HSE06+D3 predicts that γ-H4NBr has an average volume per atom of 11.2 Å³/atom. When it is measured, the volume is 11.70 Å³/atom (diffraction).
r2SCAN gives NbW3S4Te4 (space group Pm) a density of electronic states g(E) within roughly 0.4 eV on either side of the Fermi level of 0.368 states/eV per atom.